According to PBEsol, orthorhombic barium titanate (Amm2, orthorhombic) (-1.2% biaxial strain in the (001) plane) has a volume of 12.6 Å^3/atom. In the lab, unstrained BaTiO3 (Amm2) shows a volume of 12.87 Å³/atom (diffraction).

According to PBEsol, monoclinic Ti3MoSi2C6 (C2, monoclinic) (+1% biaxial strain in the (001) plane) has a volume of 12.1 Å^3/atom.

At the PBEsol level, orthorhombic ZrPtSi (Pnma, orthorhombic) shows a volume of 16.1 Å^3/atom. Experiment gives it a volume of 16.17 Å³/atom (295 K, diffraction).

At the PBE+D3(BJ) level, MoW3S6Se2 (Cm) (-1.6% uniaxial strain along [001]) shows a volume of 17.8 Å^3/atom.

At the PBEsol level, monoclinic Zn5S3Te2 (C2, monoclinic) (+3% uniaxial strain along [010]) shows a volume of 22.5 Å^3/atom.

According to SevenNet-0 (machine-learned potential), orthorhombic Pt2NiAg2Cu7 (Pmmm, orthorhombic) has a volume of 13.3 Å^3/atom.

At the PBEsol level, monoclinic BaHf2O5 (C2/m, monoclinic) (+2.25% uniaxial strain along [010]) shows a volume of 14.8 Å^3/atom.

At the PBEsol level, PtIn2 (Fm-3m) (at 4 GPa) shows a volume of 20.9 Å^3/atom. Experimentally, PtIn2 (Fm-3m) at ambient pressure has a volume of 21.37 Å³/atom (diffraction).

At the rev-vdW-DF2 level, trigonal Ti2PtS4Se2 (P-3m1, trigonal) shows a volume of 19.9 Å^3/atom.

At the PBEsol level, ZnSc2O4 (Fd-3m) (-1% biaxial strain in the (001) plane) shows a volume of 11.6 Å^3/atom.

At the PW91 level, cubic cadmium telluride shows a volume of 36.6 Å^3/atom. Experiment gives it a volume of 34.01 Å³/atom (diffraction).

According to PBE+U, cubic Tl3NiF6 (Fm-3m, cubic) has a volume of 17.3 Å^3/atom.

At the rev-vdW-DF2 level, orthorhombic ZrSnSe4 (Cmmm, orthorhombic) (at 4.5 GPa) shows a volume of 26.0 Å^3/atom.

According to PET-OMAD-S (machine-learned potential), MgZn7O8 (R3m) (-1.5% biaxial strain in the (10-10) plane) has a volume of 11.7 Å^3/atom.

According to PBE, tetragonal AgAlHf2O6 (P4/mmm, tetragonal) has a volume of 13.3 Å^3/atom.

At the PBE level, Pt8GeSi7 (Cm) (-0.5% biaxial strain in the (010) plane) shows a volume of 15.5 Å^3/atom.

At the RPBE level, Pb2FeBiO6 (P4/mmm) shows a volume of 14.7 Å^3/atom.

According to r²SCAN+rVV10, monoclinic H2MnO2 (C2/m, monoclinic) has a volume of 8.7 Å^3/atom. In experiments on H2MnO2 (P-3m1), the volume is 8.20 Å³/atom (300 K, diffraction).

At the r²SCAN+D3(BJ) level, trigonal Re2S3Se (P-3m1, trigonal) shows a volume of 18.4 Å^3/atom.

According to rigid-ion Morse (force field), orthorhombic strontium titanate (Amm2, orthorhombic) (at 4.5 GPa) has a volume of 11.8 Å^3/atom. In the lab, SrTiO3 (Pm-3m) at ambient pressure shows a volume of 11.91 Å³/atom (diffraction).

At the PET-OMat-S (machine-learned potential) level, rhombohedral Ti8C5 (R-3m, rhombohedral) (-1% biaxial strain in the (11-20) plane) shows a volume of 12.3 Å^3/atom.

At the PBE level, cubic BaSrZrSnO6 (F-43m, cubic) (+2% biaxial strain in the (001) plane) shows a volume of 15.1 Å^3/atom.

At the AM05 level, tetragonal Ge2SeTe (P4/mmm, tetragonal) (at 2 GPa) shows a volume of 23.1 Å^3/atom.

At the PBE level, zinc-blende gallium arsenide (-2% biaxial strain in the (001) plane) shows a volume of 23.4 Å^3/atom. Measurements on unstrained GaAs (F-43m) find a volume of 22.59 Å³/atom (diffraction).